1. AgS2 (#13): r²SCAN plasma frequency 1.17 eV, rms electron group velocity at E_F 2.75 ×10⁵ m/s, ρ·λ 106 ×10⁻¹⁶ Ω m², lowest plasma frequency ω_p 0.73 eV, maximum Drude plasma frequency 1.42 eV, ρλ along the most favorable axis 74.6 ×10⁻¹⁶ Ω m²
2. rock-salt VC: r²SCAN imaginary part of the interband dielectric function at 3 eV 15, imaginary part of the interband dielectric function at 5 eV 15
3. SnMnAc2O6 (#12): r2SCAN+U EFG V_zz (Mn) -1.32 ×10²¹ V/m², EFG asymmetry parameter η at the Mn site 0.41, Mn quadrupolar coupling magnitude 10.5 MHz, highest zero-field quadrupole resonance frequency of the Mn nuclei 3.05 MHz, EFG V_zz (Ac) -25.9 ×10²¹ V/m², EFG asymmetry parameter η at the Ac site 0.81
4. RbPbGaF6 (P312): r²SCAN ΔE_hull 59 meV atom⁻¹, cohesive energy E_c 4.11 eV per atom, volumetric mass density 4.57 g/cm³, formation energy E_f calculated with spin–orbit coupling (SOC) -2.772 eV per atom
5. Pt5BaGe2 (#71): r²SCAN (ρλ)_max (worst transport axis) 34.4 ×10⁻¹⁶ Ω m²
6. Pu3Cs2O6 (#12): r²SCAN computed bandgap 0.0 eV
7. KC3O3 (#70): r²SCAN number of electrons in occupied 3p states per K atom 6.0, occupied K 3p band centre relative to the VBM -11.97 eV, number of electrons in occupied 2p states per C atom 2.0, occupied C 2p band centre relative to the VBM -6.24 eV, number of electrons in occupied 2p states per O atom 4.6, occupied O 2p band centre relative to the VBM -3.93 eV
8. Al4Y (#74): r²SCAN elastic modulus c11 165 GPa, elastic modulus c12 44.0 GPa, elastic modulus c13 41.2 GPa, elastic modulus c22 138 GPa, elastic modulus c23 37.9 GPa, elastic modulus c33 187 GPa
9. Ni3(SeO3)3·H2O (#2): HSE06 size of the largest magnetic moment inside any nickel atomic sphere 1.73 Bohr magnetons; vs experiment: ordered moment = 2.3 μB (triclinic selenite hydrate, for Ni, 2 K, neutron powder diffraction)
10. Mn2YGeN (#63): r²SCAN computed bandgap 0.0 eV
11. MoWV2C3 (#8): r²SCAN number of electrons in occupied 2p states per C atom 3.3, barycentre of the filled part of the C 2p band referenced to the Fermi energy -5.35 eV
12. Na2Cu7O14Se4Cl4 (#2): r2SCAN+U computed bandgap 1.8 eV
13. SnZn3Ba2 (#69): r²SCAN volume 30 Å³/atom
14. Pd4Ag3Bi (I4/mmm): r²SCAN computed SOC-corrected band gap 0.00 eV
15. CrVS4 (P-6m2): r²SCAN Weiss temperature -416 K
16. SeS (#5): r2SCAN+rVV10 ΔE_hull 46 meV atom⁻¹, cohesive energy E_c 2.84 eV per atom, volumetric mass density 3.40 g/cm³; vs experiment: SeS (phase not stated): density = 3.2 g/cm³
17. Mg4Pd (I41/a): r²SCAN lightness in the CIE L*a*b* color space 94, CIELAB red-green coordinate a* -1, b* 2, CIELAB chroma 2
18. CoMnYSi2 (#119): r²SCAN σ_abs/V for a small spherical nanoparticle in water at λ = 400–700 nm 15 μm²/μm³, σ_abs/V for a small spherical nanoparticle in water at λ = 700–1350 nm 6.0 μm²/μm³
19. Bi2MoS (#12): r2SCAN+rVV10 number of electrons in occupied 3p states per S atom 4.3, barycentre of the filled part of the S 3p band referenced to the Fermi energy -4.63 eV
20. AuAg4Ba10 (#166): r²SCAN (ρλ)_max (worst transport axis) 22.7 ×10⁻¹⁶ Ω m²
21. Sr8AlRh3O16 (I-42m): r²SCAN ΔE_f -2.4 eV per atom
22. FeMnZr (#74): r²SCAN Zr atomic magnetic moment μ(Zr) -0.83 Bohr magnetons, Mn atomic magnetic moment μ(Mn) 2.85 Bohr magnetons, Fe atomic magnetic moment μ(Fe) 2.29 Bohr magnetons
23. CuTiHf2 (#123): r²SCAN ħω_p (intraband, unscreened) 3.36 eV, minimum unscreened plasma energy over polarizations 2.79 eV, lowest plasmon energy ħω_pl 17.45 eV, negative of the ratio of the real to the imaginary part of the permittivity at 633 nm 0.43, solar-weighted absorptance of an optically thick sample 38 %, luminous transmittance T_lum for a 10 nm thin film 24 %
24. ZrPu2Ca3N6 (#12): r²SCAN ⟨V_Bader⟩(Ca) 12.2 Å^3, ⟨V_Bader⟩(Pu) 16.6 Å^3, ⟨V_Bader⟩(Zr) 11.4 Å^3, ⟨V_Bader⟩(N) 15.5 Å^3
25. WMnO4 (#13): r2SCAN+U net magnetic moment μ 0.0 μ_B/atom
26. Mn2AgK3Br9 (#164): r2SCAN+U+rVV10 4d-projected local density of states at the Fermi level per eV per silver atom 0.32, 3d-projected local density of states at the Fermi level per eV per manganese atom 0.12, 4p-projected local density of states at the Fermi level per eV per bromine atom 0.14
27. CsH2PO3 (P21/c): r²SCAN number of electrons in occupied 5p states per Cs atom 6.0, occupied Cs 5p band centre relative to the VBM -5.50 eV, number of electrons in occupied 1s states per H atom 0.7, occupied H 1s band centre relative to the VBM -4.32 eV, number of electrons in occupied 3p states per P atom 1.5, occupied P 3p band centre relative to the VBM -4.76 eV
28. NiTaSe3 (#11): r2SCAN+rVV10 N(E_F) 0.40 per eV per atom
29. Ni3BAs (#12): r²SCAN volume 11 Å³/atom
30. Fe3La2CaO9 (#62): HSE06 size of the largest magnetic moment inside any iron atomic sphere 3.96 Bohr magnetons
31. ZnPdNbTi (#99): r²SCAN ΔE_f -0.3 eV per atom
32. Ba2Fe2N3 (Cmce): r²SCAN d ln μ/d ln V of the magnetic moment μ 0.59, modulus of hydrostatic compression 74.9 GPa